Simulation summary

K2H6GeO6 (R-3) | MACE-MPA-0 (machine-learned potential) | volume per atom 10.5 A^3/atom
Zr2SSe2Te (Cm), -1.5% uniaxial strain along [010] | r2SCAN+D3(BJ) | volume per atom 26.4 A^3/atom
Cd2HgSe2Te (Cm) | r2SCAN+rVV10 | volume per atom 30.5 A^3/atom
NbTaSi3C5 (P3m1), under 1.5 GPa pressure | PET-OMat-S (machine-learned potential) | volume per atom 12.0 A^3/atom
CsTlInNbTe4 (I222) | r²SCAN | volume per atom 40.0 A^3/atom
CuAu4Si (P4/mmm) | HISS | volume per atom 17.7 A^3/atom
potassium tantalum oxide (KTaO3) (Pm-3m) | rev-vdW-DF2 | volume per atom 12.9 A^3/atom [observed: volume 12.69 Å³/atom (298 K, diffraction)]
Zr3Pd4Bi4 (I-42m) | HSE | volume per atom 24.0 A^3/atom
InAl3As2Sb2 (R3m) | DFT-LDA | volume per atom 26.6 A^3/atom
AuSbS2 (Cm) | rev-vdW-DF2 | volume per atom 23.4 A^3/atom
Ga6AuLa (P4/mmm), (100)-plane biaxial strain: -1% | HSE | volume per atom 19.7 A^3/atom
LaNi2P2 (I4/mmm), at 2.5 GPa | SCAN | volume per atom 15.0 A^3/atom [observed: LaNi2P2 (I4/mmm) at ambient pressure: volume 15.47 Å³/atom (diffraction)]
AgK3Rb2O2Te (Pmm2), (100)-plane biaxial strain: +1% | r²SCAN | volume per atom 32.1 A^3/atom
Zr4CoPd (I422) | r²SCAN | volume per atom 19.2 A^3/atom
ReSi (P213) | GGA-PBEsol | volume per atom 13.5 A^3/atom [observed: volume 13.61 Å³/atom (diffraction)]
SnCaSe2 (R-3m) | BEEF-vdW | volume per atom 28.4 A^3/atom
BiCsSTe (R3m) | SevenNet-l3i5 (machine-learned potential) | volume per atom 36.7 A^3/atom
diiron boride (Fe2B) (C2/m) | SevenNet-0 (machine-learned potential) | volume per atom 9.2 A^3/atom [observed: Fe2B (I4/mcm): volume 9.24 Å³/atom (diffraction)]
Ga3Mg6Si2Ge (C2) | r2SCAN+SOC | volume per atom 19.3 A^3/atom
L12 AgPt3, uniaxial strain ∥ [001]: +0.8% | EAM (force field) | volume per atom 15.1 A^3/atom [observed: unstrained AgPt3 (Pm-3m): volume 14.83 Å³/atom (diffraction)]
IrRuYSi2 (I-4m2) | PET-OMat-S (machine-learned potential) | volume per atom 16.7 A^3/atom
Ge2TiNbO6 (R3) | rVV10 | volume per atom 14.5 A^3/atom
Ni5Sc (F-43m) | HISS | volume per atom 12.0 A^3/atom [observed: Ni5Sc (P6/mmm): volume 12.34 Å³/atom (diffraction)]
ordered CdS0.75Se0.25 (R3m) | PET-OMAD-S (machine-learned potential) | volume per atom 25.5 A^3/atom